Simulation summary

DFT (LDA) predicts that tetragonal Hf2GeSiO8 in I-4 has a calculated band gap of 4.44 eV.
r2SCAN+SOC predicts that tetragonal IrCoAl2 in P4/mmm has a calculated band gap of 0.00 eV.
B1WC gives Na2AgAsS4 in I-4 a calculated band gap of 2.39 eV.
PBEsol+DMFT predicts that VHf2SeS5 in Cm (at 2 GPa) has a calculated band gap of 0.00 eV.
optB88-vdW predicts that rhombohedral V2O3 (shear strain of +1.12% between the [0001] and [11-20] directions) has a calculated band gap of 0.00 eV. Experiment gives unstrained V2O3 (monoclinic, C2/c) an optical gap of 0.66 eV (low-temperature insulating phase).
HSE06+D3(BJ) predicts that C2H6Br5SeTa in Cmc21 has a calculated band gap of 2.90 eV.
TM predicts that hexagonal TiSe2 in P63/mmc has a calculated band gap of 0.00 eV. Measurements on TiSe2 (1T, normal state (1x1x1), P-3m1) find a band gap of 0.07 eV (300 K, earlier equilibrium experiments).
HSEsol predicts that rhombohedral Al4As3Sb in R3m (+2% axial strain in the [0001] direction) has a calculated band gap of 1.07 eV.